First-principles data

According to PBE0@PBE, In3GaSe4 (space group P3m1) has a calculated Eg^dir of 1.667 eV.
According to DFT-PBE, AlB3N4 (space group P-43m) (+1.5% uniaxial strain along [111]) has a calculated Eg^dir of 3.542 eV.
At the HSE06+D3(BJ) level, Cd3Hg2S3Se2 (space group R3m) (-1% biaxial strain in the (0001) plane) shows a calculated Eg^dir of 0.618 eV.
According to GW (G0W0@LDA), 2H-MoTe2 (space group P63/mmc) has a calculated Eg^dir of 1.344 eV. As measured, it has a smallest direct gap of 1.06 eV (roughly, as the A exciton's energy, at an unstated temperature, by spectroscopic ellipsometry, on exfoliated multilayer flakes).
According to HSE06@PBE, MgZnO2 (space group P3m1) (+3.6% biaxial strain in the (0001) plane) has a calculated Eg^dir of 3.293 eV. When MgZnO2 (alloy, P63mc) is measured, the band gap is 4.5 eV (film).
At the GFN1-xTB (tight binding) level, GeSi4C5 (space group R3m) shows a calculated Eg^dir of 2.836 eV.
At the DFT-PBE level, Ga3V3N8 (space group Pm) (+1.5% uniaxial strain along [001]) shows a calculated Eg^dir of 0.939 eV.
According to hybrid DFT (HSE06), Zn2STe (space group R3m) (uniaxial strain ∥ [0001]: +1.5%) has a calculated Eg^dir of 1.164 eV.